Within HSE, C9H12CuN4O4 [No. 2] is found to have a theoretical least direct gap of 3.95 eV. Within HSE, Na2MnU2(C2O4)6·4H2O [No. 2] is found to have a theoretical least direct gap of 3.09 eV. KZn2Cl5 [No. 11] was studied in HSE, where its theoretical least direct gap equals 5.72 eV and its theoretical band gap with spin-orbit coupling equals 5.71 eV. Within r²SCAN+U+rVV10, CoMnO4 [No. 12] is found to have a theoretical least direct gap of 1.37 eV. Within HSE, TlNpH2Br8 [No. 2] is found to have a theoretical least direct gap of 1.73 eV. Within HSE, NaPtTeO6 [P-31c] is found to have a theoretical least direct gap of 0.62 eV. In experiments on Bi2Pd(SeO3)4 (P21/c), the band gap is 2.06 eV (powder, diffuse reflectance absorption edge). Within HSE, Bi2Pd(SeO3)4 [No. 14] is found to have a theoretical least direct gap of 3.88 eV, a theoretical band gap with spin-orbit coupling of 3.74 eV and a theoretical least direct gap with spin-orbit coupling of 3.77 eV. LiSr2NH2 [No. 62] was studied in HSE, where its theoretical least direct gap equals 2.47 eV and its theoretical band gap with spin-orbit coupling equals 2.37 eV. When K2Cu2ThS4 (C2/m) is measured, the optical gap is 2.17 eV (at an unstated temperature, by optical spectroscopy). K2Cu2ThS4 [No. 12] was studied in HSE, where its theoretical least direct gap equals 1.95 eV, its theoretical band gap with spin-orbit coupling equals 1.95 eV and its theoretical least direct gap with spin-orbit coupling equals 1.95 eV. MoF4 [No. 136] was studied in HSE, where its theoretical least direct gap equals 2.70 eV. Tl2MnBrCl3 [No. 71] was studied in HSE, where its theoretical least direct gap equals 4.30 eV and its theoretical band gap with spin-orbit coupling equals 3.91 eV. CsRbFe2Cl8 [No. 12] was studied in HSE, where its theoretical least direct gap equals 3.71 eV. thortveitite-type Cd2As2O7 was studied in HSE, where its theoretical least direct gap equals 4.18 eV and its theoretical band gap with spin-orbit coupling equals 3.69 eV. Within HSE, C14H13NO5 [No. 2] is found to have a theoretical least direct gap of 3.67 eV and a theoretical band gap with spin-orbit coupling of 3.65 eV. In experiments on Cu3AsS4 (I-42m), the band gap is 1.2 eV. tetragonal Cu3AsS4 was studied in HSE, where its theoretical least direct gap equals 0.87 eV, its theoretical band gap with spin-orbit coupling equals 0.72 eV and its theoretical least direct gap with spin-orbit coupling equals 0.86 eV. MnNpO4(OH)2 [No. 2] was studied in r²SCAN, where its theoretical least direct gap equals 0.25 eV and its theoretical band gap with spin-orbit coupling equals 0.12 eV.